Calculated properties

Q: What does PBE+D3 give for TiAs2S2 (R-3m, No. 166)?
A: The heat of formation is -0.79 eV/atom.

Task: estimate the r2SCAN's bands fitted to HSE06's (with spin-orbit coupling) result for Mg2SiO4 (Fd-3m) (temperature: 300, bands: hse06, carriers: electrons, doping: 19).
Answer: electronic band gap used (HSE06 hybrid functional, spin-orbit effects included) 6.99 eV

Task: estimate the r2SCAN result for CrGe2 (I4/mmm, No. 139).
Answer: ρ 8.02 g cm⁻³, decomposition energy (negative if stable) 217 meV atom⁻¹, cohesive energy Ec 3.54 eV/atom and DOS(EF) 0.08 per eV per atom

Q: What does PBEsol give for LiZnGa (P-6m2)?
A: The heat of formation is -0.23 eV/atom.

Task: estimate the G₀W₀@r2SCAN (with r2SCAN's spin-orbit coupling added) result for LiBiS2 (Pnma).
Answer: computed lowest direct G₀W₀ quasiparticle gap including SOC 2.37 eV and computed difference between the direct and fundamental band gaps (G0W0+SOC) 0.15 eV

Task: estimate the r2SCAN result for Co3NiN (Pm-3m).
Answer: total magnetic moment per atom 1.14 μ_B/atom

Q: What does r2SCAN+rVV10 give for KMgP (P4/nmm, No. 129)?
A: The heat of formation is -0.82 eV/atom.

Experiment gives Fe2O3 (R-3c) a volume of 10.09 Å³/atom (diffraction).
Q: What does r2SCAN+U give for alpha-Fe2O3 (R-3c)?
A: The atomic volume is 10.1 Å³ per atom.